{"formula": "LaAlO3", "sg": "I4/mcm", "case": "uniaxially strained by -1.5% along [001]", "observed": "unstrained LaAlO3 (Pm-3m): volume 11.11 Å³/atom (diffraction)", "xc": "PET-MAD-S 1.6 (machine-learned potential)", "average volume per atom [Å3/atom]": 11}
{"formula": "NbRu3O8", "sg": "Cmmm", "case": "uniaxially strained by -4.5% along [100]", "xc": "GFN1-xTB (tight binding)", "remark": "doubtful: it relaxed to a cell whose proportions differ from the given one's by over 8%", "average volume per atom [Å3/atom]": 10}
{"formula": "MoTe2", "case": "isolated sheet, isotropic in-plane strain of -0.5%", "xc": "GGA-PBE", "ionization potential (IP) [eV]": 4.8}
{"formula": "Sn2SiGeSe8", "case": "isolated sheet, isotropic in-plane strain of +2.4%", "xc": "HSE", "calculated min. direct gap [eV]": 0.977}
{"formula": "MoVS4", "sg": "P-6m2", "case": "+2% uniaxial strain along [1-100], other dimensions held", "xc": "PBE+D3(BJ)", "total magnetic moment per atom [μ_B/atom]": 0.1}
{"formula": "Pd3Ni3In2Sb2", "sg": "Pmm2", "xc": "GGA-PBEsol", "electronic density of states near the Fermi level (within about 0.2 eV) [states/eV per atom]": 0.512}
{"formula": "HfZr2Se6", "sg": "C2/m", "case": "uniaxially strained by +1.6% along [100]", "xc": "PBE+D3(BJ)", "distance from hafnium to the furthest atom in its first coordination sphere [Å]": 2.677, "mean transverse normal strain [%]": -0.278}
{"formula": "MoS2", "case": "isolated sheet, uniaxial Δa/a0 = +1.5%, with a the shortest lattice vector", "xc": "r²SCAN", "CBM depth below vacuum [eV]": 4.5}
{"formula": "NiSnNb2O8", "sg": "C2/m", "xc": "GGA-PBE", "formation energy [eV atom⁻¹]": -2.0}
{"formula": "MnAl4", "sg": "Im-3m", "observed": "MnAl4 (phase not stated): density 3.624 g/cm³ (X-ray)", "xc": "GGA-PBE", "ρ [g/cm3]": 3.044, "mean NN distance [Å]": 2.434, "length of lattice vector a [Å]": 5.622, "mean Al-site bond distance (CN = 2) [Å]": 2.434}
{"formula": "CoNi6Al", "sg": "P4/mmm", "xc": "GGA-PBE", "ρ [g/cm3]": 8.160, "mean NN distance [Å]": 2.480, "length of lattice vector a [Å]": 5.004, "c-axis lattice parameter [Å]": 3.561, "mean Co-site bond distance (CN = 12) [Å]": 2.494}
{"formula": "Lu2O3", "sg": "P-3m1", "case": "constrained to the La2O3 lattice", "xc": "GGA-PBEsol", "remark": "doubtful", "mean NN distance [Å]": 2.362}
{"formula": "BiSbSe2Te", "case": "isolated sheet, isotropic in-plane strain of +2%", "xc": "HSE06@PBE", "CBM depth below vacuum [eV]": 4.9}
{"formula": "CaSi2", "sg": "Fm-3m", "xc": "revPBE", "remark": "doubtful", "average Fermi velocity [10⁵ m/s]": 5.337}
{"formula": "ordered Si0.5Ge0.5", "sg": "Pm", "xc": "LDA", "formation energy [eV atom⁻¹]": 0.0}
{"formula": "wurtzite AlAs", "sg": "P63mc", "observed": "AlAs (F-43m): shear modulus 42.4 GPa, Young's modulus 116 GPa", "xc": "r²SCAN", "reciprocal of the direction-averaged inverse hole effective mass [m_0]": 0.328, "shear modulus (VRH average) [GPa]": 44.01, "Young's modulus (Voigt–Reuss–Hill average) [GPa]": 110.8, "single-crystal elastic constant C11 [GPa]": 141.2, "single-crystal elastic constant C12 [GPa]": 51.39}
{"formula": "MnFeAs", "sg": "P4/nmm", "observed": "ordered moment 3.6 μB (for Mn, neutron diffraction)", "xc": "LDA", "electronic density of states near the Fermi level (within about 0.4 eV) [states/eV per atom]": 0.778, "maximum spin magnetic moment on a single atom [μ_B]": 3.369}
{"formula": "GaAlB2N4", "sg": "P3m1", "xc": "SevenNet-0 (machine-learned potential)", "single-crystal elastic constant C44 [GPa]": 101.2, "polycrystalline Poisson's ratio ν (Hill average)": 0.308, "empirically estimated Vickers hardness [GPa]": 17.18, "isotropic aggregate VP [km s⁻¹]": 9.792, "aggregate shear-wave velocity VS [km s⁻¹]": 5.162, "θD from the mean sound velocity [K]": 842.8}
{"formula": "Zr2CN", "sg": "P4/mmm", "case": "shear strain of +1.2% between the [110] and [001] directions", "xc": "MS2", "electronic density of states near the Fermi level (within about 0.4 eV) [states/eV per atom]": 0.249, "total energy per atom referenced to zero strain [meV per atom]": 0.947, "σ_shear [GPa]": 1.949}
{"formula": "MgAuBi", "sg": "P4/nmm", "xc": "PET-OMat-S (machine-learned potential)", "remark": "without LO-TO splitting", "highest phonon wavenumber at q = 0 (without LO–TO splitting) [1/cm]": 185}
{"formula": "ordered As2S1.5Se1.5", "case": "isolated sheet", "xc": "GGA-PBE", "mean NN distance [Å]": 2.560, "separation of the outermost nuclei along the surface normal [Å]": 6.572, "length of lattice vector a [Å]": 3.724, "unit cell dimension b [Å]": 6.435, "mean As-site bond distance (CN = 6) [Å]": 2.669}
{"formula": "MgPb2S2Se", "sg": "P3m1", "case": "on the lattice of MgCd2S2Se", "xc": "GGA-PBEsol", "mean NN distance [Å]": 2.537, "mean Pb-site bond distance (CN = 4) [Å]": 2.694}
{"formula": "ordered VS1.5Se0.5", "case": "isolated sheet", "xc": "GGA-PBEsol", "total magnetic moment per atom [μ_B/atom]": 0.3}
{"formula": "SbBN2", "sg": "C2/m", "case": "(100) biaxial strain, ε = +2.4%", "xc": "rVV10", "length of lattice vector a [Å]": 15.77, "unit cell dimension b [Å]": 2.923, "c-axis lattice parameter [Å]": 5.118, "ρ [g/cm3]": 4.591, "mean NN distance [Å]": 1.642, "shortest bond length from Sb to its first coordination sphere [Å]": 2.051}
{"formula": "ordered Sn0.2Si0.8C", "sg": "R3m", "case": "uniaxially strained by -0.8% along [1-100]", "xc": "GGA-PBEsol", "average volume per atom [Å3/atom]": 11}
{"formula": "Na2WO4", "sg": "Fd-3m", "case": "+2.4% biaxial strain in the (001) plane", "xc": "GGA-PBEsol", "reciprocal of the direction-averaged inverse hole effective mass [m_0]": 4.088, "total energy per atom referenced to zero strain [meV per atom]": 5.255, "direction-averaged in-plane stress σip (positive for tension) [GPa]": 2.398}
{"formula": "CdZnSn2O6", "sg": "R3", "case": "(10-10) biaxial strain, ε = -2.25%", "xc": "MACE-MPA-0+D3(BJ) (machine-learned potential)", "total energy per atom referenced to zero strain [meV per atom]": 8.531, "direction-averaged in-plane stress σip (positive for tension) [GPa]": -5.040}
{"formula": "VReS4", "sg": "P-6m2", "case": "-1.5% biaxial strain in the (0001) plane", "xc": "LDA", "electronic density of states near the Fermi level (within about 0.2 eV) [states/eV per atom]": 0.766}
{"formula": "ordered CdTe0.5S0.5", "sg": "P4/mmm", "xc": "r²SCAN", "remark": "doubtful", "electronic density of states near the Fermi level (within about 0.2 eV) [states/eV per atom]": 0.140}
{"formula": "PdNi3GeSi3", "sg": "Pm", "xc": "SevenNet-l3i5 (machine-learned potential)", "lowest zone-centre optic mode frequency (negative when imaginary) [1/cm]": 106.5}
{"formula": "CdMnSe2", "sg": "Pm", "xc": "LDA", "maximum spin magnetic moment on a single atom [μ_B]": 4.494}
{"formula": "hexagonal-diamond Ge", "sg": "P63/mmc", "case": "+1.6% uniaxial strain along [11-20]", "observed": "unstrained Ge (4-layer polytype, P63/mmc): highest zone-centre phonon 299 cm⁻¹ (powder, Raman)", "xc": "Tersoff (force field)", "remark": "without LO-TO splitting", "highest phonon wavenumber at q = 0 (without LO–TO splitting) [1/cm]": 329}